DFT (PBEsol) gives aluminum replacing indium (Al<sub>In</sub>) in AuGaIn (space group F-43m) (1 of 8 replaced) a lattice constant a of 6.298 Å, a mean distance from the doped site to its 4 nearest neighbours of 2.582 Å and a change in volume per atom of -1.765 %.

DFT (PBEsol) gives cadmium replacing zinc (Cd<sub>Zn</sub>) in cubic rubidium zinc fluoride (1 of 8 replaced) a lattice constant a of 4.151 Å, a mean distance from the doped site to its 6 nearest neighbours of 2.191 Å and a change in volume per atom of 3.015 %.

DFT (PBE) predicts that mercury telluride (HgTe) (space group P3<sub>2</sub>21) has a lattice constant a of 4.740 Å and a lattice constant c of 10.43 Å.

DFT (PBEsol) predicts that Ge2Si (space group P3m1) has a lattice constant a of 3.959 Å, a lattice constant c of 9.691 Å, a density of 4.376 g/cm³, a mean distance to the nearest neighbour of 2.413 Å and a shortest distance between two atoms other than H of 2.402 Å.

PBE+D3(BJ) gives Br substituting for S (3-fold site) in Sb2S3 (space group C2/m) (1 in 18) a lattice constant a of 14.41 Å, a lattice constant b of 3.802 Å, a lattice constant c of 8.780 Å, a mean distance from the doped site to its 3 nearest neighbours of 2.996 Å and a change in volume per atom of 0.492 %.

DFT (PBEsol) predicts that CoFeLi<sub>2</sub>O<sub>4</sub> (space group C2/m) has a lattice constant a of 9.406 Å, a lattice constant b of 2.781 Å, a lattice constant c of 4.933 Å, a density of 5.037 g/cm³, a mean distance to the nearest neighbour of 1.951 Å and a β of the conventional cell of 100.1 °.

DFT-LDA gives AsGa<sub>3</sub>PSb (space group P3m1) a lattice constant a of 4.023 Å, a lattice constant c of 9.882 Å, a density of 5.236 g/cm³, a mean distance to the nearest neighbour of 2.414 Å and a shortest distance between two atoms of 2.345 Å.

DFT (PBEsol) predicts that lithium hexafluoroarsenate (LiAsF<sub>6</sub>) (space group R-3) has a lattice constant a of 5.073 Å and a lattice constant c of 13.19 Å. As measured, it has a = 5.016, c = 13.028 Å (powder XRD).

DFT (PBEsol) predicts that phosphorus replacing carbon (P<sub>C</sub>) in CTi<sub>2</sub>Zr (space group P6<sub>3</sub>/mmc) (with 25% phosphorus) has a lattice constant a of 3.085 Å, a lattice constant c of 15.30 Å, a mean distance from the doped site to its 6 nearest neighbours of 2.386 Å and a change in volume per atom of 4.072 %.

DFT (PBEsol) predicts that hydrogen replacing oxygen (H<sub>O</sub>) (3-fold site) in M'-type yttrium tantalate (1 of 16 replaced) has a lattice constant a of 5.108 Å, a lattice constant b of 5.418 Å, a lattice constant c of 5.281 Å, a mean distance from the doped site to its nearest neighbour of 1.891 Å and a change in volume per atom of -0.326 %.

r2SCAN meta-GGA gives zinc replacing gallium (Zn<sub>Ga</sub>) (site 1 of 2) in AlGa<sub>2</sub>In<sub>2</sub>P<sub>5</sub> (space group Cm) (1 of 6 replaced) a lattice constant a of 6.890 Å, a lattice constant b of 3.981 Å, a lattice constant c of 16.47 Å, a mean distance from the doped site to its 4 nearest neighbours of 2.393 Å and a change in volume per atom of -0.274 %.

DFT (PBE) gives MnB2 (space group P6/mmm) (remark: not the ground state) a lattice constant a of 2.987 Å, a lattice constant c of 2.942 Å, a density of 5.593 g/cm³, a mean distance to the nearest neighbour of 1.905 Å and a shortest distance between two atoms of 1.724 Å. Measurements on MnB2 (P6/mmm) find a = 3.009, c = 3.037 Å (hexagonal) and a density of 5.34 g/cm³ (hexagonal, theoretical density).

DFT (PBEsol) predicts that titanium orthosilicate (TiSiO<sub>4</sub>) (space group P2) has a lattice constant a of 5.821 Å, a lattice constant b of 5.333 Å and a lattice constant c of 9.240 Å.

DFT (PBEsol) predicts that Pd (space group Fm-3m) has a lattice constant a of 3.873 Å, a density of 12.17 g/cm³, a mean distance to the nearest neighbour of 2.738 Å and a shortest distance between two atoms of 2.738 Å. In experiments on it, a = 3.89 Å (cubic) and the density is 12.02 g/cm³ (wrought metal).

r2SCAN meta-GGA gives magnesium replacing scandium (Mg<sub>Sc</sub>) in InN<sub>6</sub>Sc<sub>2</sub>Y<sub>3</sub> (space group P2/m) (1 of 4 replaced) a lattice constant a of 5.805 Å, a lattice constant b of 3.361 Å, a lattice constant c of 8.212 Å, a mean distance from the doped site to its 6 nearest neighbours of 2.404 Å and a change in volume per atom of -0.061 %.

DFT (PBEsol) predicts that antimony replacing germanium (Sb<sub>Ge</sub>) (site 1 of 5) in Ge<sub>5</sub>N<sub>16</sub>Si<sub>7</sub> (space group P1) (1 of 5 replaced) has a lattice constant a of 5.808 Å, a lattice constant b of 7.969 Å, a lattice constant c of 8.131 Å, a mean distance from the doped site to its 4 nearest neighbours of 2.064 Å and a change in volume per atom of 3.056 %.

r2SCAN meta-GGA predicts that ferroelectric orthorhombic zirconia has a lattice constant a of 5.287 Å, a lattice constant b of 5.073 Å and a lattice constant c of 5.098 Å. Measurements on it find a = 5.26, b = 5.068, c = 5.077 Å (diffraction, on the paper's own axes).

DFT (PBEsol) gives NaS (space group Cmcm) (under +1.5% of biaxial strain in the (11-20) plane) a lattice constant a of 4.417 Å, a lattice constant b of 7.834 Å and a lattice constant c of 10.19 Å.

r2SCAN meta-GGA gives carbon replacing nitrogen (C<sub>N</sub>) (site 4 of 4) in Hf<sub>2</sub>N<sub>7</sub>Ti<sub>5</sub> (space group C2/m) (with 7.14% carbon) a lattice constant a of 13.42 Å, a lattice constant b of 3.069 Å, a lattice constant c of 7.523 Å, a mean distance from the doped site to its 6 nearest neighbours of 2.134 Å and a change in volume per atom of 0.448 %.

DFT (PBEsol) predicts that S<sub>2</sub>Se<sub>2</sub>Te<sub>3</sub>Zn<sub>7</sub> (space group P1) has a lattice constant a of 4.061 Å, a lattice constant b of 7.027 Å and a lattice constant c of 12.11 Å.

rev-vdW-DF2 gives PtSSe (space group P3m1) a lattice constant a of 3.681 Å and a lattice constant c of 19.79 Å.

DFT (PBEsol) gives alpha-calcium digermanide a lattice constant a of 3.988 Å and a lattice constant c of 10.07 Å.

PBE+D3(BJ) predicts that indium monosulfide (InS) (space group P6<sub>3</sub>/mmc) has a lattice constant a of 3.876 Å, a lattice constant c of 16.16 Å, a density of 4.639 g/cm³, a mean distance to the nearest neighbour of 2.531 Å and a mean spacing of the layers of 8.081 Å. When InS (Pnnm) is measured, the density is 5.18 g/cm³.

DFT (PBEsol) predicts that PtSSn (space group P2<sub>1</sub>3) has a lattice constant a of 6.111 Å, a density of 10.07 g/cm³, a mean distance to the nearest neighbour of 2.494 Å and a shortest distance between two atoms of 2.469 Å. In the lab, PtSSn (orthorhombic) shows a density of 10.06 g/cm³ (X-ray density).